DFT results

formula & symmetry & system & functional & remark & highest phonon wavenumber at q = 0 (without LO–TO splitting) [1/cm] & experiment \\
\hline
LiInTe2 & R3m & - & GGA-PBEsol & without LO-TO splitting & 383 & - \\
CuAu-I ordered InGaAs2 & P-4m2 & - & SCAN & without LO-TO splitting & 247 & - \\
Ag3Pd3Sn2 & Pm & - & SevenNet-0 (machine-learned potential) & without LO-TO splitting & 155 & - \\
CdZnS2 & R3m & -1% biaxial strain in the (10-10) plane & GGA-PBEsol & without LO-TO splitting & 330 & - \\
BN & - & two-dimensional crystal, uniaxial ε = -1.2% along the shortest lattice translation & LDA & without LO-TO splitting & 1426 & - \\
orthorhombic PdPtZn2 & Pmmm & - & GGA-PBEsol & without LO-TO splitting & 210 & - \\
rutile O2Ti & P4_2/mnm & (001) plane strained biaxially by +1.5%, remaining dimensions unchanged & GGA-PBE & without LO-TO splitting & 744 & unstrained O2Ti (rutile, P42/mnm): highest zone-centre phonon = 826 cm⁻¹ (B2g, highest Raman-active mode) \\
rhombohedral BiLi2O6P & R3 & - & PET-OMAD-S+D3(BJ) (machine-learned potential) & without LO-TO splitting & 717 & - \\
β-MgCl2 & P-3m1 & - & rev-vdW-DF2 & without LO-TO splitting & 344 & - \\
HfZr5N6 & C2/m & - & PET-MAD-S 1.6 (machine-learned potential) & without LO-TO splitting & 497 & - \\
Cd4HgTe5 & P3m1 & - & Stillinger-Weber (force field) & without LO-TO splitting & 204 & - \\
monoclinic Ca2N3V & C2/c & - & GGA-PBEsol & without LO-TO splitting & 933 & - \\
cubic Rb2SiF6 & Fm-3m & +1% uniaxial strain along [001], other dimensions held & r²SCAN & without LO-TO splitting & 726 & unstrained Rb2SiF6 (Fm-3m): highest zone-centre phonon = 732 cm⁻¹ (powder, infrared absorption in Nujol mull) \\
orthorhombic ordered Ta0.5Nb0.5P & Imm2 & - & MACE-MPA-0+D3(BJ) (machine-learned potential) & without LO-TO splitting & 336 & - \\
trigonal ordered W0.5Mo0.5S1.5Te0.5 & P3m1 & -3% (0001) biaxial strain & PBE+D3(BJ) & without LO-TO splitting & 466 & - \\
CaF2-type CoSi2 & - & - & PET-OMAD-S (machine-learned potential) & without LO-TO splitting & 339 & - \\
rhombohedral InSbSe3 & R3m & - & PBE+D3(BJ) & without LO-TO splitting & 204 & - \\
tetragonal HfO8Si2Sn & I-4m2 & -1.2% (001) biaxial strain & MACE-MPA-0 (machine-learned potential) & without LO-TO splitting & 982 & - \\
trigonal STe2Zn3 & P3m1 & - & GGA-PBEsol & without LO-TO splitting & 300 & - \\
fluorite-type Al2Cu & - & +3% (001) biaxial strain & EAM (force field) & without LO-TO splitting & 334 & - \\
tetragonal NNb & I4_1md & -0.75% (001) biaxial strain & GGA-PBE & without LO-TO splitting & 575 & - \\
rhombohedral ordered Sn0.5Ge0.2Si0.3 & R3m & - & PET-MAD-S 1.6 (machine-learned potential) & without LO-TO splitting & 443 & - \\
rhombohedral As2BGa & R3m & keeping the GaBP2 lattice & PET-MAD-S 1.6 (machine-learned potential) & without LO-TO splitting & 720 & - \\
hexagonal-diamond Ge & P63/mmc & +2.4% biaxial strain in the (10-10) plane & PET-OMat-S (machine-learned potential) & without LO-TO splitting & 268 & unstrained Ge (4-layer polytype, P63/mmc): highest zone-centre phonon = 299 cm⁻¹ (powder, Raman) \\